Computed values

| Compound | Space group | System | Method | Remark | Formation energy [eV/atom] | experiment |
|---|---|---|---|---|---|---|
| orthorhombic Ir1 O4 Rh1 | Cmmm | - | r²SCAN | doubtful: it includes the strain energy of another functional's geometry | -0.98 | - |
| RhNi5Al6 | P4/mmm | - | MACE-MPA-0 (machine-learned potential) | - | -0.73 | - |
| tetragonal ordered MgSn₀.₅Si₀.₅N₂ | I4̄ | - | PBE+D3 | doubtful: it includes the strain energy of another functional's geometry | -0.77 | - |
| monoclinic ordered CsGeCl₁.₅Br₁.₅ | Cm | - | GGA-PBE | doubtful: it includes the strain energy of another functional's geometry | -1.25 | - |
| ZrTiO4 | Pmn21 | - | revPBE | doubtful: it includes the strain energy of another functional's geometry | -3.01 | ZrTiO4 (orthorhombic alpha-PbO2 type, disordered, Pbcn): formation enthalpy = -2015 kJ/mol (powder, 298 K, oxide-melt solution calorimetry with tabulated oxide enthalpies) |
| tetragonal Mg1 S2 Sn1 | P4/mmm | - | r²SCAN | doubtful: it includes the strain energy of another functional's geometry | -0.92 | - |
| rhombohedral Cs1 F2 I1 | R3̄m | - | SevenNet-0 (machine-learned potential) | - | -1.80 | - |
| rhombohedral Cd1 Pb1 Se1 Te1 | R3m | - | PET-OMat-S (machine-learned potential) | - | -0.42 | - |
| orthorhombic B2 Fe1 Pd1 | Pmc2₁ | - | GGA-PBE | - | -0.12 | - |
| CoNiSi4 | R-3m | - | DFT-LDA | - | -0.58 | - |
| delafossite CuInO₂ | R3̄m | - | AM05 | - | -1.06 | - |
| cubic Co1 Ni2 Pd1 | F4̄3m | - | optB88-vdW | doubtful: it includes the strain energy of another functional's geometry | 0.16 | - |
| HgZn2S2Se | Imm2 | - | SevenNet-0+D3(BJ) (machine-learned potential) | - | -0.59 | - |
| tetragonal Co3 Fe2 Pt2 | I4/mmm | - | GGA-PBEsol | doubtful: it includes the strain energy of another functional's geometry | -0.01 | - |
| MgZnSn2O6 | R3 | - | revPBE | doubtful: it includes the strain energy of another functional's geometry | -1.59 | - |
| monoclinic N2 O1 Si1 Ti1 | Cc | - | GGA-PBE | - | -1.71 | - |
| tetragonal Cl1 N1 Pd2 | P4̄m2 | - | PET-OMat-S (machine-learned potential) | - | 0.15 | - |
| trigonal C1 Ge1 Si1 Sn1 | P3m1 | - | rev-vdW-DF2 | - | 0.38 | - |
| LaFeS3 | Pm-3m | - | GGA-PBE | - | -1.07 | - |
| Al1 Ga1 In4 S6 | - | 2D slab | MACE-MPA-0 (machine-learned potential) | - | -0.62 | - |
| orthorhombic Ni1 O3 V1 | Cmcm | - | GGA-PBEsol | doubtful | -1.71 | - |
| wurtzite CdSe | - | - | PET-MAD-S 1.6+D3(BJ) (machine-learned potential) | - | -0.74 | formation enthalpy = -142 kJ/mol (α, 298.15 K, third-law evaluation of vapour pressures, Knudsen torsion effusion) |
| NaCrWS4 | P2/m | - | GGA-PBE | - | -0.71 | - |
| cubic LiWO₃ | Pm3̄m | - | GGA-PBE | - | -2.08 | - |
| Ti₂CSn MAX phase | - | - | PET-OMAD-S (machine-learned potential) | - | -0.83 | - |
| cubic ordered In₀.₇₅Ga₀.₂₅Sb | P4̄3m | - | revPBE+D3 | - | -0.15 | - |
| orthorhombic Bi1 Sb1 Te3 | Immm | - | PBEsol+D3(BJ) | doubtful: it includes the strain energy of another functional's geometry | 0.00 | - |
| trigonal C1 K2 S1 Sn2 | P3m1 | - | r²SCAN | doubtful: it includes the strain energy of another functional's geometry | 0.05 | - |
| monoclinic Au1 O7 P2 Sb1 | C2 | - | r²SCAN | doubtful: it includes the strain energy of another functional's geometry | -1.72 | - |
| orthorhombic B1 Mn1 O4 Pd1 | Pnma | - | PBE+U | - | -1.89 | - |
| rhombohedral Bi2 Mg1 Zr1 | R3̄m | - | GGA-PBEsol | - | -0.21 | - |
| W3MoO12 | Pmm2 | - | GGA-PBE | doubtful: it includes the strain energy of another functional's geometry | -2.12 | - |